{"formula": "La₂Mn₃ZnSi₄", "sg": "P4̄m2", "xc": "GGA-PBEsol", "net moment [μB/atom]": 0.66}
{"formula": "MnNi2Al", "sg": "P4/mmm", "xc": "WC", "density of states within about 0.2 eV of the Fermi level [states/eV per atom]": 0.498, "mean Fermi velocity [10⁵ m/s]": 3.733, "spin polarisation near the Fermi level [%]": -33.35, "largest spin moment on one atom [μB]": 3.223}
{"formula": "Cu2HgTiSeTe3", "sg": "Cm", "xc": "GGA-PBEsol", "volume [Å³/atom]": 26.6}
{"formula": "AlB₂N₃", "sg": "C2/m", "case": "external pressure of 1 GPa", "xc": "revTPSS", "mean electron mass [m_e]": 0.63}
{"formula": "Lu₂Al₃P₃S₃", "sg": "Pmm2", "xc": "GGA-PBEsol", "mean electron mass [m_e]": 0.41}
{"formula": "Ba3TaSe6", "sg": "C2/m", "xc": "r²SCAN", "density [g/cm³]": 5.498, "mean distance to the nearest neighbour [Å]": 2.760, "lattice constant a [Å]": 12.93, "lattice constant b [Å]": 7.069, "lattice constant c [Å]": 8.295, "β of the conventional cell [°]": 121.8}
{"formula": "Pb₂Hg₂S₃Te", "sg": "Pmmm", "xc": "TM", "volume [Å³/atom]": 25.1}
{"formula": "Cd₄ZnS₅", "sg": "I4̄m2", "xc": "BEEF-vdW", "lowest optical phonon at the zone centre (negative if imaginary) [cm⁻¹]": 39.79, "onset of strong absorption (10 per μm) [eV]": 2.678, "reflectance at 589 nm [%]": 20.59, "refractive index at 589 nm": 2.631, "refractive index at 193 nm": 1.964, "extinction coefficient at 193 nm": 1.590}
{"formula": "PbRhO₃", "sg": "P6₃/mmc", "xc": "HSE06", "theoretical band gap [eV]": 0.00}
{"formula": "Zr3HfSe2Te6", "sg": "P2/m", "case": "-1.2% biaxial strain in the (010) plane", "xc": "r²SCAN+rVV10", "density of states within about 0.4 eV of the Fermi level [states/eV per atom]": 0.214, "energy relative to the unstrained cell [meV/atom]": 1.889, "mean in-plane stress, positive in tension [GPa]": -0.795}
{"formula": "In3Al2PSb4", "sg": "C2", "xc": "GGA-PBEsol", "hole mass (harmonic mean over directions) [m_e]": 0.086}
{"formula": "Ba₂CaTe₃", "sg": "P3̄m1", "xc": "vdW-DF-cx", "elastic Debye temperature [K]": 194.9}
{"formula": "W3MoSi2", "sg": "Fmm2", "xc": "BEEF-vdW", "theoretical band gap [eV]": 0.00}
{"formula": "MnNi₃", "sg": "Pmmn", "xc": "SevenNet-0 (machine-learned potential)", "volume [Å³/atom]": 11.2, "observed": "MnNi3 (Pm-3m): volume 11.60 Å³/atom (diffraction)"}
{"formula": "FePt₃Mg₂", "sg": "P4/mmm", "xc": "r²SCAN", "volume [Å³/atom]": 15.1}
{"formula": "CCl₃F₃Si", "sg": "C2/m", "case": "+0.8% axial strain in the [100] direction", "xc": "r²SCAN0", "theoretical smallest direct gap [eV]": 9.061}
{"formula": "Ga₂Al₃P₅", "sg": "Cm", "case": "+0.75% axial strain in the [100] direction", "xc": "MACE-MPA-0+D3(BJ) (machine-learned potential)", "volume [Å³/atom]": 20.3}
{"formula": "Pb₄GaTaO₈", "sg": "Cmmm", "xc": "LDA", "theoretical band gap [eV]": 1.65}
{"formula": "magnesium indium selenide", "sg": "Fd3̄m", "xc": "MACE-MPA-0+D3(BJ) (machine-learned potential)", "volume [Å³/atom]": 25.6}
{"formula": "Mg₄NiPtS₈", "sg": "C2/m", "case": "-1.6% axial strain in the [100] direction", "xc": "r²SCAN", "energy relative to the unstrained cell [meV/atom]": 1.246, "uniaxial stress, positive in tension [GPa]": -1.240}
{"formula": "MoWN₄", "sg": "P6̄m2", "xc": "GGA-PBEsol", "volume [Å³/atom]": 9.4}
{"formula": "HfNi₄Hg", "sg": "F4̄3m", "xc": "HSE06", "Poisson's ratio (Hill average)": 0.325, "longitudinal speed of sound in a polycrystal [km/s]": 4.696, "transverse speed of sound in a polycrystal [km/s]": 2.393, "elastic Debye temperature [K]": 337.7}
{"formula": "B2 TiRu", "sg": "Pm3̄m", "xc": "r²SCAN", "elastic constant C44 [GPa]": 93.22, "Poisson's ratio (Hill average)": 0.280, "longitudinal speed of sound in a polycrystal [km/s]": 6.745, "transverse speed of sound in a polycrystal [km/s]": 3.727, "elastic Debye temperature [K]": 507.2}
{"formula": "RbMgP", "sg": "P4/nmm", "xc": "LDA", "volume [Å³/atom]": 25.0}
{"formula": "Ti2CrAg", "sg": "P4/mmm", "case": "on the lattice of Zr2CrAg", "xc": "AM05", "density of states within about 0.2 eV of the Fermi level [states/eV per atom]": 1.046}
{"formula": "LuNiAl₂", "sg": "Cmcm", "xc": "LDA", "density of states within about 0.2 eV of the Fermi level [states/eV per atom]": 0.425}
{"formula": "Mg₂ScTaO₆", "sg": "R3", "xc": "LDA", "remark": "doubtful: it includes the strain energy of another functional's geometry", "energy of formation [eV/atom]": -3.35}
{"formula": "Y₂AsSb", "sg": "P6₃/mmc", "xc": "GGA-PBEsol", "volume [Å³/atom]": 26.5}
{"formula": "half-Heusler ErNiBi", "sg": "F4̄3m", "xc": "HSE06", "volume [Å³/atom]": 21.9}
{"formula": "BaSrZrTiO₆", "sg": "F4̄3m", "case": "+4.5% axial strain in the [001] direction", "xc": "rigid-ion Morse (force field)", "volume [Å³/atom]": 13.7}
{"formula": "Cu₂SnS₂Te", "sg": "Imm2", "xc": "PBE0", "theoretical band gap [eV]": 1.47}
{"formula": "CsPbCO₃H", "sg": "P6̄m2", "xc": "GGA-PBEsol", "hole mass (harmonic mean over directions) [m_e]": 0.164}